First-principles data

Measurements on BaLa2MnS5 (I4/mcm) find a volume of 24.40 Å³/atom (diffraction). At the GGA-PBEsol level, BaLa₂MnS₅ [I4/mcm] (spin polarization neglected) shows a volume of 22 Å³/atom.
According to r²SCAN, Fe₃Co₃Pt₂ [Pmm2] has a volume of 13 Å³/atom.
According to r²SCAN, CaTiAs₂O₈ [P3̄] has a volume of 13 Å³/atom.
According to GGA-PBEsol, YLi₂Sn₂ [P4/nmm] has a volume of 21 Å³/atom.
At the PET-MAD-S 1.6 (machine-learned potential) level, HfAgF₆ [Fm3̄m] shows a volume of 18 Å³/atom.
At the SevenNet-l3i5 (machine-learned potential) level, CuGaSi2O6 [R3] (+1% biaxial strain in the (0001) plane) shows a volume of 9 Å³/atom.
Experiment gives C14H16N2O6 (P-1) at ambient pressure a volume of 9.51 Å³/atom (298 K, diffraction). At the HSE06+D3(BJ) level, C₁₄H₁₆N₂O₆ [P1̄] (at a pressure of 2 GPa) shows a volume of 8 Å³/atom.
According to GGA-PBEsol, Mg₂RhAl₃ [R3̄m] (at a pressure of 10 GPa) has a volume of 15 Å³/atom.
According to r²SCAN, Au₇AgCuSn₃ [Imm2] (-2.4% uniaxial strain parallel to [010]) has a volume of 18 Å³/atom.
At the rev-vdW-DF2 level, CN2OSe2 [P212121] shows a volume of 18 Å³/atom.
Measurements on ZnWO4 (P2/c) at ambient pressure find a volume of 11.07 Å³/atom (293 K, diffraction). At the GGA-PBEsol level, ZnWO4 [P2/c] (at 10 GPa) shows a volume of 10 Å³/atom.
At the GGA-PBEsol level, Ti₃AlTe₆ [R3̄] shows a volume of 24 Å³/atom.
According to HSE12s, Eu₂Zn₂GeSn [P6̄m2] (remark: doubtful: it relaxed to a cell whose proportions differ from the given one's by over 8%) has a volume of 26 Å³/atom.
At the GGA-PBEsol level, SrHg2Ga2 [P4/nmm] (-2% biaxial strain in the (110) plane) shows a volume of 23 Å³/atom.
At the SevenNet-0 (machine-learned potential) level, CuMn₂InS₄ [I4̄2m] shows a volume of 22 Å³/atom.
According to GFN1-xTB (tight binding), B₆NP₄As [P3m1] has a volume of 11 Å³/atom.
According to GGA-PBEsol, AgFe₂SbTe₄ [Aem2] has a volume of 29 Å³/atom.
According to GGA-PBEsol, PdLi4 [Immm] has a volume of 16 Å³/atom.
According to r²SCAN, TaW4MoAs6 [P3m1] has a volume of 18 Å³/atom.
At the GGA-PBEsol level, TaNb₃As₂P₂ [C2] shows a volume of 16 Å³/atom.
At the N12 level, In3GaAs2Sb2 [Amm2] (-2% biaxial strain in the (010) plane) shows a volume of 29 Å³/atom.
According to r²SCAN+rVV10, Mo2S2SeTe [P3m1] (-3% biaxial strain in the (0001) plane) has a volume of 19 Å³/atom.
At the vdW-DF level, NiCu₃O₆ [Cmmm] (remark: doubtful) shows a volume of 11 Å³/atom.
At the MACE-MPA-0 (machine-learned potential) level, Fe3AlN4 [R3m] (-1.2% biaxial strain in the (0001) plane) shows a volume of 10 Å³/atom.
According to r²SCAN, TiCuNiGa [F4̄3m] has a volume of 13 Å³/atom.
At the r²SCAN-L level, Ta₅Co [P4/mmm] shows a volume of 17 Å³/atom.
According to SevenNet-l3i5 (machine-learned potential), Al₉Tl₃N₂ [P3̄m1] has a volume of 19 Å³/atom.
Experimentally, C4H8N2OS (P21/c) has a volume of 10.29 Å³/atom (298 K, diffraction). At the sX-LDA level, C4H8N2OS [P21/c] shows a volume of 9 Å³/atom.
At the GGA-PBEsol level, Mg₂Cd₈S₆TeSe₃ [Pm] shows a volume of 26 Å³/atom.
At the SOGGA level, Sc₃Ti₅N₈ [R3̄m] shows a volume of 10 Å³/atom.
According to PET-MAD-S 1.6 (machine-learned potential), CsCd₄Bi₃ [P4/mmm] (+1.2% uniaxial strain parallel to [110]) has a volume of 34 Å³/atom.
At the PET-OMat-S (machine-learned potential) level, La₄CuO₇ [C2/m] (at a pressure of 5 GPa) shows a volume of 15 Å³/atom.